Benchmark for C4H12CoN2O6S2 (P21/c)

### Volume
| source | value | notes |
|---|---|---|
| r2SCAN+rVV10 | 8.72 Å³/atom | calculated |
| experiment | 9.17 Å³/atom | 293 K, diffraction |